r2SCAN+rVV10 run on orthorhombic YPoI [Pmmn] finished: V/N = 39.2 Å3/atom
r²SCAN run on monoclinic Zn₄Pt₂Ba₃ [C2/m] finished: V/N = 26.2 Å3/atom
r²SCAN run on orthorhombic PbCs₂O₃ [Cmcm] finished: V/N = 22.6 Å3/atom
r2SCAN+rVV10 run on orthorhombic YTeS [Immm] finished: V/N = 26.1 Å3/atom
r²SCAN run on tetragonal Al₂CuIr₂CoV₂ [P-4m2] finished: V/N = 13.1 Å3/atom
r²SCAN run on monoclinic PuUAc₂N₄ [P2/m] finished: V/N = 17.4 Å3/atom
r²SCAN run on tetragonal ZnAu₂MgCa [I-4m2] finished: V/N = 20.9 Å3/atom
r2SCAN+U run on triclinic Sn₂PuInBr₈ [P-1] finished: V/N = 37.4 Å3/atom
r²SCAN run on cubic Ru₇Y₄Ge₆ [Im-3m] finished: V/N = 17.0 Å3/atom
r²SCAN run on rhombohedral Zr₄C₂Se [R-3m] finished: V/N = 17.0 Å3/atom
r2SCAN+rVV10 run on monoclinic ordered Rb₁.₅Na₀.₅ThTe₃ [C2/m] finished: V/N = 39.4 Å3/atom
r²SCAN run on monoclinic SnAl₂Ni₈ [C2/m] finished: V/N = 11.7 Å3/atom
r²SCAN run on Sc2Mg2Cu [I4/mmm] finished: V/N = 20.7 Å3/atom
r²SCAN run on CaC2O4 [C2/m] finished: V/N = 15.6 Å3/atom
r2SCAN+rVV10 run on rhombohedral InBiNa₂I₆ [R3] finished: V/N = 40.4 Å3/atom
r²SCAN run on rhombohedral Sn₂Li₅ [R-3m] finished: V/N = 18.0 Å3/atom; vs experimental value: volume 18.37 Å³/atom (diffraction)
r2SCAN+rVV10 run on Rb4Pu3HfSe8 [R-3m] finished: V/N = 30.6 Å3/atom
r²SCAN run on Nb4Cr2Ge3C3 [C2/c] finished: V/N = 13.4 Å3/atom
r²SCAN run on orthorhombic FeY₃C₄ [Immm] finished: V/N = 13.8 Å3/atom
r²SCAN run on tetragonal Rh₄ScY₃ [P4/mmm] finished: V/N = 19.1 Å3/atom
r2SCAN+rVV10 run on triclinic C₈H₁₅ClFNO₄ [P-1] finished: V/N = 9.1 Å3/atom
r2SCAN+U run on orthorhombic Fe₂CaO₄ [Pmmn] finished: V/N = 12.2 Å3/atom
r²SCAN run on monoclinic TiAgCsO₃ [C2/c] finished: V/N = 18.9 Å3/atom
r2SCAN+rVV10 run on Sr2MnZrSe5 [Cmc21] finished: V/N = 25.9 Å3/atom
r²SCAN run on FeBe12 [I4/mmm] finished: V/N = 8.1 Å3/atom
r²SCAN run on La8CoNiRu2 [P2/m] finished: V/N = 31.6 Å3/atom
r²SCAN run on orthorhombic Zn₄Cu₅Ca₂ [Fmmm] finished: V/N = 16.7 Å3/atom
r2SCAN+rVV10 run on La4IrTeS2 [P2/m] finished: V/N = 28.1 Å3/atom
r²SCAN run on hexagonal Al₂Rh₃La [P6/mmm] finished: V/N = 17.4 Å3/atom
r2SCAN+rVV10 run on monoclinic Ho₄Po₃S₄ [C2/m] finished: V/N = 27.6 Å3/atom
r²SCAN run on rhombohedral Sn₂AlPd₄Ca [R-3m] finished: V/N = 18.7 Å3/atom
r2SCAN+rVV10 run on orthorhombic Sn₂La₅P₂ [Cmce] finished: V/N = 29.2 Å3/atom